- CdNb2O6 (cadmium metaniobate) (C2/m): DFT (PBEsol) average volume per atom 13.2 Å3/atom
- Fe2Co2Al (R-3m): hybrid DFT (HSE06) average volume per atom 12.2 Å3/atom
- monoclinic calcium carbide-II: DFT-LDA average volume per atom 14.9 Å3/atom [measured: CaC2 (P-1): volume 16.32 Å³/atom (diffraction)]
- CsO2F2 (C2/m): AM05 average volume per atom 26.2 Å3/atom
- RbBaBi (P63/mmc): DFT (r2SCAN) average volume per atom 42.5 Å3/atom
- K2CuF2Br2 (C2/m): DFT (PBEsol) average volume per atom 22.0 Å3/atom
- Au4H4SeS3 (Cm), -0.8% isotropic strain within the (100) plane: r²SCAN+D3(BJ) average volume per atom 18.5 Å3/atom
- NaLuO2 (P63/mmc), -1% uniaxial strain along [1-100]: DFT (r2SCAN) average volume per atom 13.1 Å3/atom
- Ba2SrSO6 (Fm-3m): PET-MAD-S 1.6 (machine-learned potential) average volume per atom 13.6 Å3/atom
- Ag2HgI4 (silver tetraiodomercurate) (P-42m): DFT (r2SCAN) average volume per atom 38.4 Å3/atom [measured: volume 36.41 Å³/atom (diffraction)]
- AuInTe2 (I-42d): B3LYP average volume per atom 35.4 Å3/atom
- PbZn3Se4 (R3m): DFT (r2SCAN) average volume per atom 26.0 Å3/atom
- Ti3AuN (Pm-3m), +3% isotropic strain within the (001) plane: hybrid DFT (HSE06) average volume per atom 14.3 Å3/atom
- ordered Rb0.5K0.5F (Fm-3m): hybrid DFT (HSE06) average volume per atom 18.4 Å3/atom
- CaSnCl4 (C2/m): rVV10 average volume per atom 28.7 Å3/atom
- Zr8AgAuIn2 (C2/m), +1% isotropic strain within the (001) plane: hybrid DFT (HSE06) average volume per atom 22.0 Å3/atom
- ScTi2RuN (I4/mcm): SevenNet-0 (machine-learned potential) average volume per atom 14.8 Å3/atom
- Ba2Zn2Sb2O (P63/mmc): DFT (PBEsol) average volume per atom 25.5 Å3/atom
- W4TeSe7 (Cm): rVV10 average volume per atom 22.1 Å3/atom
- Ca2YS3 (P-3m1): DFT-LDA average volume per atom 20.8 Å3/atom
- rock-salt tin telluride (Fm-3m), -0.75% uniaxial deformation along [001]: DFT (r2SCAN) average volume per atom 31.9 Å3/atom [measured: unstrained SnTe (Fm-3m): volume 31.45 Å³/atom (diffraction)]
- MgZrMn4 (F-43m): MS0 average volume per atom 13.2 Å3/atom
- ordered Ba0.5Sr0.5O2 (Cmmm), +0.5% isotropic strain within the (100) plane: PBEsol+D3 average volume per atom 15.0 Å3/atom
- HfSn2S6 (R-3): PET-OMat-S+D3(BJ) (machine-learned potential) average volume per atom 22.4 Å3/atom